DFT results

Crystal & Space group & Case & Method & Average volume per atom [A^3/atom] & experimental value \\
\hline
CoGeS4 & P1 & - & r2SCAN+rVV10 & 19 & - \\
aluminum titanate & C2/c & NSP calculation & r2SCAN & 9 & - \\
Zn2ZrS4 & Cm & - & r2SCAN+rVV10 & 21 & - \\
La3ZrN4 & P2/c & - & r2SCAN & 17 & - \\
SrTi3Ag5 & Cmcm & - & r2SCAN & 20 & - \\
In2RuSbO8 & P2/c & - & r2SCAN & 12 & - \\
NaCdBi & F-43m & - & r2SCAN+rVV10 & 29 & - \\
Mn3Pt & P63/mmc & - & r2SCAN & 15 & Mn3Pt (Pm-3m): volume 14.08 Å³/atom (diffraction) \\
Cu3InAlBi3 & P-1 & NSP calculation & r2SCAN+rVV10 & 23 & - \\
La2FeRhTe6 & P-1 & - & r2SCAN+rVV10 & 28 & - \\
Cr2SnGe & I4/mmm & - & r2SCAN & 18 & - \\
CuAl2Sn2P5 & P3m1 & - & r2SCAN+rVV10 & 21 & - \\
Ta5N3 & P21 & - & r2SCAN & 13 & - \\
Ba3Sb2P4 & P21/c & - & r2SCAN & 31 & - \\
Ca3RuCu2 & Pnma & - & r2SCAN & 24 & - \\
TiCoNi2Sb4 & P-3m1 & - & r2SCAN+rVV10 & 18 & - \\
Lu2MnO4 & Cccm & - & r2SCAN+U & 14 & - \\
CaHfO & Cm & - & r2SCAN & 17 & - \\
NaAl22As13Te14 & F-43m & - & HSE06 & 27 & - \\
NiCoTe3 & R-3m & - & r2SCAN+rVV10 & 23 & - \\
SrMgFe4O8 & P63/mcm & - & HSE06 & 12 & - \\
TeI4 & C2/c & - & r2SCAN+rVV10 & 41 & - \\
MgSc2TaS6 & C2/m & - & r2SCAN+rVV10 & 20 & - \\
Li2Fe3ScTe6 & P-31m & - & r2SCAN & 24 & - \\
Si3PCl & Pmn21 & - & vdW-DF-cx & 22 & - \\
Fe3Zn3As4 & Pmm2 & - & r2SCAN+rVV10 & 17 & - \\
MnGaPo2 & P21/m & - & r2SCAN & 34 & - \\
Ba2Fe3O7 & P-421m & - & r2SCAN & 16 & - \\
MnIr3Ga2 & P-3m1 & - & r2SCAN & 14 & - \\
GeTa2O7 & Pnna & - & r2SCAN+rVV10 & 11 & - \\
Cu3MgSi4O12 & Pmna & - & r2SCAN+U & 11 & - \\
Bi2S5 & P21 & - & r2SCAN+rVV10 & 27 & - \\